{"formula": "CuNiCo2", "sg": "P21/m, No. 11", "case": "uniaxial strain ε = -1.5% along [100]", "xc": "PBEsol", "volume per atom [A^3/atom]": 10.5}
{"formula": "C22H16N2", "sg": "P21/c, No. 14", "lab value": "volume = 10.29 Å³/atom (120 K, diffraction)", "xc": "PET-OMAD-S+D3(BJ) (machine-learned potential)", "volume per atom [A^3/atom]": 9.6}
{"formula": "TiGeO4", "sg": "I-4, No. 82", "xc": "r²SCAN", "volume per atom [A^3/atom]": 20.5}
{"formula": "ZnAg2SiS4", "sg": "Pc, No. 7", "case": "pressure: 6 GPa", "xc": "PBEsol", "volume per atom [A^3/atom]": 18.8}
{"formula": "Mo8W2Nb", "sg": "C2/m, No. 12", "case": "(010) in-plane biaxial strain of -0.8%", "xc": "r²SCAN", "volume per atom [A^3/atom]": 15.7}
{"formula": "OsLiBr6", "sg": "R-3m, No. 166", "case": "pressure: 1 GPa", "xc": "PBEsol", "volume per atom [A^3/atom]": 30.0}
{"formula": "Au2HgSiSeTe3", "sg": "P1", "xc": "PBEsol", "volume per atom [A^3/atom]": 28.6}
{"formula": "W", "sg": "Im-3m", "case": "-1.5% uniaxial strain along [110]", "lab value": "unstrained W (Im-3m): volume = 15.85 Å³/atom (diffraction)", "xc": "PBEsol", "volume per atom [A^3/atom]": 15.6}
{"formula": "PtCoFe2", "sg": "P-6m2, No. 187", "xc": "PBEsol", "volume per atom [A^3/atom]": 12.3}
{"formula": "CuTiSi", "sg": "P63/mmc, No. 194", "xc": "PBEsol", "volume per atom [A^3/atom]": 13.3}
{"formula": "Cu2As2SeS", "sg": "Pc", "xc": "r²SCAN+D3(BJ)", "volume per atom [A^3/atom]": 17.3}
{"formula": "sulfur", "sg": "C2/c, No. 15", "lab value": "S (Fddd): volume = 25.52 Å³/atom (diffraction)", "xc": "rev-vdW-DF2", "volume per atom [A^3/atom]": 25.0}
{"formula": "In3Ag4", "sg": "I4/mmm, No. 139", "case": "pressure: 5 GPa", "xc": "MACE-MPA-0 (machine-learned potential)", "volume per atom [A^3/atom]": 19.3}
{"formula": "Mo2Ta3Nb4", "sg": "P-3m1, No. 164", "xc": "LDA", "volume per atom [A^3/atom]": 16.5}
{"formula": "AlInCoRh", "sg": "F-43m, No. 216", "xc": "PBEsol", "volume per atom [A^3/atom]": 14.0}
{"formula": "FeCoNi4", "sg": "P21/m", "xc": "PET-OMat-S (machine-learned potential)", "volume per atom [A^3/atom]": 10.9}